DFT results

Q: What does HSE06 give for As incorporated on the Te sublattice (As(Te)) in SnZnAg2S3Te in P1, no. 1 (1 out of 4) (remark: doubtful: a hybrid seldom loses a moment, so this one has probably kept a false state from its start)?
A: The computed maximum gap around the Fermi energy is 0.541 eV, the computed ε(lowest unoccupied) − ε(highest occupied) is 0.000 eV, the total spin magnetic moment of the cell is 0.001 μ_B and the maximum site-projected spin moment is 0.000 μ_B.

Task: estimate the r2SCAN+D3(BJ)-ATM result for the neutral Na self-interstitial (Na(i)) in Au2NaKSe2 in Amm2, no. 38 (simulation box of 24 atoms).
Answer: computed maximum gap around the Fermi energy 1.016 eV and computed ε(lowest unoccupied) − ε(highest occupied) 0.000 eV

Task: estimate the HSE06 result for NaCuMnSe2 in Cm.
Answer: computed maximum gap around the Fermi energy 1.827 eV, computed ε(lowest unoccupied) − ε(highest occupied) 1.827 eV and maximum site-projected spin moment 4.319 μ_B

Task: estimate the HSE06 result for Tl12Li3S2F13 in P1, no. 1 (dopants close together).
Answer: computed maximum gap around the Fermi energy 2.585 eV and computed ε(lowest unoccupied) − ε(highest occupied) 2.585 eV

Task: estimate the LAK result for PbFrF3 in R3c, no. 161.
Answer: computed maximum gap around the Fermi energy 3.810 eV and computed ε(lowest unoccupied) − ε(highest occupied) 3.810 eV

Task: estimate the PBEsol0 result for kesterite ZnCu2GeTe4 (remark: doubtful).
Answer: computed maximum gap around the Fermi energy 1.279 eV

In experiments on undoped Cu2ZnGeS4 (stannite, I-42m), the band gap is 2.25 eV (300 K, direct).
Task: estimate the DD-RSH-CAM result for Si substituting for Ge in stannite Cu2ZnGeS4 in I-42m (1 in 5).
Answer: computed maximum gap around the Fermi energy 2.225 eV and computed ε(lowest unoccupied) − ε(highest occupied) 2.225 eV

Task: estimate the HSE06 result for a neutral I vacancy in TlMnAsI6 in P312 (27-atom cell).
Answer: computed maximum gap around the Fermi energy 1.576 eV, computed ε(lowest unoccupied) − ε(highest occupied) 1.576 eV, total spin magnetic moment of the cell 16 μ_B and maximum site-projected spin moment 4.684 μ_B

Q: What does HSE06 give for In incorporated on the Al sublattice (In(Al)) (4-fold site) in Al2Ca2O5 in Fmmm, no. 69 (1 out of 8)?
A: The computed maximum gap around the Fermi energy is 4.222 eV and the computed ε(lowest unoccupied) − ε(highest occupied) is 4.222 eV.

Q: What does LDA give for Te incorporated on the Se sublattice (Te(Se)) (5-fold site) in Y2CaSe4 in P2/m, no. 10 (1 out of 16)?
A: The computed maximum gap around the Fermi energy is 1.002 eV and the computed ε(lowest unoccupied) − ε(highest occupied) is 1.002 eV.

Task: estimate the HSE06 result for WNa6P4 in P63mc, no. 186.
Answer: computed maximum gap around the Fermi energy 1.889 eV and computed ε(lowest unoccupied) − ε(highest occupied) 1.889 eV

Q: What does mBEEF give for Mg substituting for Ba in Ba2LaTaO6 in R-3 (1 in 6)?
A: The computed maximum gap around the Fermi energy is 4.083 eV and the computed ε(lowest unoccupied) − ε(highest occupied) is 4.083 eV.

Task: estimate the HSE06 result for Ge incorporated on the Al sublattice (Ge(Al)) (site 3 of 4) in Al4NP3 in Cm, no. 8 (1 out of 16).
Answer: computed maximum gap around the Fermi energy 1.101 eV and computed ε(lowest unoccupied) − ε(highest occupied) 0.000 eV

When Bi2TeO5 (Aem2) is measured, the band gap is 3.21 eV.
Task: estimate the r2SCAN+D3(BJ) result for smirnite (Bi2TeO5).
Answer: computed maximum gap around the Fermi energy 2.567 eV and computed ε(lowest unoccupied) − ε(highest occupied) 2.567 eV

Q: What does r²SCAN give for Ti4Al8Mg4SO23 in P1, no. 1?
A: The computed maximum gap around the Fermi energy is 2.766 eV and the computed ε(lowest unoccupied) − ε(highest occupied) is 2.766 eV.

Q: What does DD-r2SCANH give for Zn3Se2Te in P3m1, no. 156?
A: The computed maximum gap around the Fermi energy is 1.653 eV and the computed ε(lowest unoccupied) − ε(highest occupied) is 1.653 eV.

Experiment gives undoped SnCa2O4 (Pbam) a band gap of 5.05 eV.
Q: What does AM05 give for Hf incorporated on the Sn sublattice (Hf(Sn)) in SnCa2O4 in Pbam, no. 55 (1 out of 4)?
A: The computed maximum gap around the Fermi energy is 3.040 eV and the computed ε(lowest unoccupied) − ε(highest occupied) is 3.040 eV.

Q: What does CAM-B3LYP give for Se incorporated on the Zn sublattice (Se(Zn)) in Al2ZnO4 spinel (1 out of 4)?
A: The computed maximum gap around the Fermi energy is 6.665 eV and the computed ε(lowest unoccupied) − ε(highest occupied) is 6.665 eV.

Measurements on PbTe (Fm-3m) find a band gap of 0.3 eV (approximate).
Q: What does mTASK give for rock-salt PbTe?
A: The computed maximum gap around the Fermi energy is 1.770 eV and the computed ε(lowest unoccupied) − ε(highest occupied) is 1.770 eV.

As measured, ZnS (sphalerite, F-43m) has a band gap of 3.8 eV (p-type).
Q: What does r2SCAN+D3(BJ)-ATM give for B at the Zn position in zinc-blende ZnS in F4̄3m, #216 (1-in-27 replacement)?
A: The computed maximum gap around the Fermi energy is 2.527 eV and the computed ε(lowest unoccupied) − ε(highest occupied) is 0.000 eV.

Task: estimate the r2SCAN0 result for ZnCd2MgO4 in P1, no. 1.
Answer: computed maximum gap around the Fermi energy 2.842 eV and computed ε(lowest unoccupied) − ε(highest occupied) 2.842 eV

Measurements on undoped CdSe (sphalerite, F-43m) find a band gap of 1.7 eV (300 K, direct).
Task: estimate the HSE06 result for Te substituting for Cd in zinc-blende CdSe in F-43m (25% Te).
Answer: computed maximum gap around the Fermi energy 1.286 eV and computed ε(lowest unoccupied) − ε(highest occupied) 1.286 eV

Q: What does DD-r2SCANH give for a neutral missing Sb atom (v(Sb)) (next to 2 Al and 2 In) in Al3InAsSb3 in Pm, no. 6 (simulation box of 32 atoms)?
A: The computed maximum gap around the Fermi energy is 0.567 eV, the total spin magnetic moment of the cell is 0.983 μ_B and the maximum site-projected spin moment is 0.056 μ_B.

Task: estimate the HSE06 result for Hg3CdSeTe3 in R3m, no. 160.
Answer: computed maximum gap around the Fermi energy 0.305 eV and computed ε(lowest unoccupied) − ε(highest occupied) 0.305 eV

Q: What does PBEsol give for a neutral missing S atom (v(S)) in Al2SSe2 in Imm2, no. 44 (simulation box of 45 atoms)?
A: The computed maximum gap around the Fermi energy is 2.101 eV and the computed ε(lowest unoccupied) − ε(highest occupied) is 2.101 eV.

Q: What does DD-RSH-CAM give for Mg3Cd2HgTe6 in Cm?
A: The computed maximum gap around the Fermi energy is 2.023 eV and the computed ε(lowest unoccupied) − ε(highest occupied) is 2.023 eV.

Task: estimate the HSE06 result for a neutral missing In atom (v(In)) in InYSe3 in R-3, no. 148 (simulation box of 30 atoms).
Answer: computed maximum gap around the Fermi energy 1.381 eV, computed ε(lowest unoccupied) − ε(highest occupied) 0.000 eV, total spin magnetic moment of the cell 3 μ_B and maximum site-projected spin moment 0.307 μ_B

Task: estimate the sX-LDA result for TiZrSr2O6 in C2/m, no. 12.
Answer: computed maximum gap around the Fermi energy 4.120 eV and computed ε(lowest unoccupied) − ε(highest occupied) 4.120 eV

Q: What does HSE06 give for a neutral F vacancy (site 1 of 3) in InCrGaF6 in C2 (27-atom cell)?
A: The computed maximum gap around the Fermi energy is 2.460 eV, the computed ε(lowest unoccupied) − ε(highest occupied) is 2.460 eV, the total spin magnetic moment of the cell is 11 μ_B and the maximum site-projected spin moment is 3.355 μ_B.

Q: What does HSE06 give for Ge incorporated on the As sublattice (Ge(As)) in tilasite (MgCaAsO4F) (1 out of 4)?
A: The computed maximum gap around the Fermi energy is 3.810 eV, the computed ε(lowest unoccupied) − ε(highest occupied) is 2.396 eV, the total spin magnetic moment of the cell is 1 μ_B and the maximum site-projected spin moment is 0.451 μ_B.

Q: What does HSE06 give for B substituting for Si (site 2 of 3) in ZnSi3O7 in Cc (1 in 12)?
A: The computed maximum gap around the Fermi energy is 6.004 eV, the computed ε(lowest unoccupied) − ε(highest occupied) is 0.000 eV, the total spin magnetic moment of the cell is 1 μ_B and the maximum site-projected spin moment is 0.236 μ_B.

In the lab, undoped In2Na2GeSe6 (monoclinic, Cc) shows a band gap of 2.47 eV.
Task: estimate the r²SCAN result for a neutral Na antisite on the In site (Na(In)) (site 2 of 2) in In2Na2GeSe6 in Cc, no. 9 (simulation box of 44 atoms).
Answer: computed maximum gap around the Fermi energy 1.213 eV and computed ε(lowest unoccupied) − ε(highest occupied) 0.248 eV